At the r²SCAN+D3(BJ) level, SnTiS₄ (Cm) (-3% biaxial strain in the (100) plane, other dimensions held) shows an E_strained − E_unstrained of 22.87 meV per atom and an average in-plane normal stress (+ tensile, − compressive) of -5.862 GPa.
Measurements on unstrained AlSb (zincblende, F-43m) find a hole mass of 0.4 m_e (300 K). According to optB88-vdW, wurtzite AlSb (P63mc) (+2.25% biaxial strain in the (0001) plane, other dimensions held) has an orientationally averaged effective hole mass (harmonic average) of 0.182 m_0, an E_strained − E_unstrained of 11.17 meV per atom and an average in-plane normal stress (+ tensile, − compressive) of 2.510 GPa.
According to DFT-PBE, NaCa2LaTi4O12 (P-42m) (+0.8% biaxial strain in the (100) plane) has a cell volume per atom of 11.7 Å³ per atom.
According to DFT (LDA), Zn₂MgS₃ (Cc) (+5.4% shear strain between [001] and [010]) has a me* of 0.20 m_0.
At the DFT-PBEsol level, CaBa₂TeO₆ (I4/m) shows a cell volume per atom of 14.7 Å³ per atom.
At the DFT-HSE06 level, Al₂WB₂ (Imm2) (remark: doubtful: the k-points may have missed a band edge, or a crossing of bands) shows a calculated energy band gap of 0.43 eV.
In the lab, HfO2 (monoclinic, P21/c) shows a smallest direct gap of 5.61 eV (powder, 300 K, diffuse reflectance). According to HSE06@PBE, anatase HfO2 (I41/amd) has a calculated lowest direct bandgap of 6.508 eV.
According to DFT (LDA), RuTiCa₂O₆ (P4/mmm) (remark: without LO-TO splitting) has an ω_max(Γ) of 857 cm^-1.
According to DFT-PBE, indium vanadate (Cmmm) has a calculated energy band gap of 0.61 eV.
At the optB88-vdW level, W2S3Se (P-6m2) (on the lattice of Zr2S3Se) shows a calculated energy band gap of 0.00 eV.
In the lab, InN (wurtzite, P63mc) shows a Debye temperature of 660 K (calorimetric, calorimetry). According to PET-OMAD-S (machine-learned potential), rocksalt indium(III) nitride (Fm3̄m) has a ΘD (elastic) of 487.1 K.
In experiments on Co (cubic close-packed (fcc), nanocrystalline, Fm-3m), the ordered moment is 1.8 μB (film, 21.6 nm, for Co, 300 K, SQUID magnetometry). According to rSCAN, Co (Fm-3m) has an electronic DOS in a window of about ±0.2 eV centered on the Fermi energy of 0.701 states/eV per atom, a mean magnitude of the group velocity on the Fermi surface of 5.311 10⁵ m/s, a DOS spin polarization near EF of -65.86 % and a maximum site-projected spin moment of 1.961 μB.
At the DFT (LDA) level, NiPtRu₂ (P4/mmm) (remark: doubtful: it includes the strain energy of another functional's geometry) shows an enthalpy of formation of 0.14 eV per atom.
According to optB88-vdW, AlB₇N₈ (Imm2) has a calculated energy band gap of 2.29 eV.
At the DFT-PBEsol level, cubic Laves phase Zn₂Mg (-2% biaxial strain in the (001) plane) shows an electronic DOS in a window of about ±0.2 eV centered on the Fermi energy of 0.234 states/eV per atom and an average in-plane normal stress (+ tensile, − compressive) of -3.237 GPa.
At the DFT (LDA) level, K2NiAs2 (Cmcm) (-2.4% biaxial strain in the (100) plane) shows a calculated energy band gap of 0.00 eV.
According to DFT (LDA), a sheet of NiPS3 (+1.5% biaxial strain in its plane) (remark: doubtful) has an average nearest-neighbor distance ⟨dNN⟩ of 2.108 angstrom, a distance between the outermost atomic planes of 2.826 angstrom, a shortest Ni nearest-neighbour distance of 2.340 angstrom and a maximum first-shell bond length around nickel of 2.340 angstrom.
At the PW91 level, CuCoNiAl (F-43m) (remark: not the ground state) shows an electronic DOS in a window of about ±0.2 eV centered on the Fermi energy of 1.258 states/eV per atom, a mean magnitude of the group velocity on the Fermi surface of 2.303 10⁵ m/s, a DOS spin polarization near EF of -60.91 % and a maximum site-projected spin moment of 0.880 μB.
At the r²SCAN+rVV10 level, FeLi₂P₂S₆ (P312) shows a maximum site-projected spin moment of 3.467 μB.
At the PET-OMat-S (machine-learned potential) level, Ga₄In₃P₇ (R3m) (-1.5% biaxial strain in the (0001) plane) shows an E_strained − E_unstrained of 4.954 meV per atom and an average in-plane normal stress (+ tensile, − compressive) of -2.304 GPa.
As measured, CdTe (F-43m) has a density of 5.86 g/cm³ (300 K). At the rVV10 level, rock-salt CdTe (Fm-3m) shows a calculated density of 6.816 g/cm^3, an average nearest-neighbor distance ⟨dNN⟩ of 3.081 angstrom, an a of 6.161 angstrom and an average Cd-site bond length (3 nearest neighbors) of 3.081 angstrom.
At the MACE-MPA-0 (machine-learned potential) level, CuAl2 (I4/mmm) shows a second-order elastic constant C11 of 122.9 GPa, a second-order elastic constant C12 of 87.70 GPa, a second-order elastic constant C13 of 66.48 GPa, a second-order elastic constant C33 of 143.7 GPa and a second-order elastic constant C44 of -2.63 GPa.
As measured, unstrained InGaZnO4 (R-3m) has a band gap of 3.27 eV (powder, optical gap). According to DFT-PBE, IGZO (R3m) (+2% uniaxial strain along [11-20]) has a calculated lowest direct bandgap of 1.271 eV.
According to MACE-MPA-0 (machine-learned potential), La₃Si₂N₃O₄ (Immm) (+0.75% biaxial strain in the (001) plane) has an E_strained − E_unstrained of 1.231 meV per atom and an average in-plane normal stress (+ tensile, − compressive) of 2.140 GPa.
According to Stillinger-Weber (force field), Zn₂Cd₄SSe₅ (P3m1) (-1% biaxial strain in the (0001) plane) has a cell volume per atom of 25.1 Å³ per atom.
According to DFT-PBEsol, AlSc₂YN₄ (I4/mmm) has a second-order elastic constant C33 of 438.9 GPa and a second-order elastic constant C44 of 146.8 GPa.
At the DFT-r2SCAN level, BiPtPdI (P3m1) shows a calculated density of 11.22 g/cm^3, an average nearest-neighbor distance ⟨dNN⟩ of 2.835 angstrom, an a of 4.346 angstrom, a c lattice constant of 5.766 angstrom and an average Bi-site bond length (6 nearest neighbors) of 2.876 angstrom.
At the WC level, TaMoCN (P3m1) shows an electronic DOS in a window of about ±0.4 eV centered on the Fermi energy of 0.316 states/eV per atom.
When AlN (F-43m) is measured, the smallest direct gap is 5.93 eV (film, spectroscopic ellipsometry). According to PBE0@PBE, AlN (F-43m) has a calculated lowest direct bandgap of 6.143 eV.
According to revPBE, Zr₂CuLaO₆ (P4/mmm) has a me* of 0.44 m_0.
At the MACE-MPA-0 (machine-learned potential) level, B2 RhAl (Pm-3m) shows a K0 of 204 GPa.
At the PET-OMat-S (machine-learned potential) level, HfTiMo2Si4 (Pm) shows a lowest zone-center optical phonon frequency (negative if imaginary) of 127.9 cm^-1.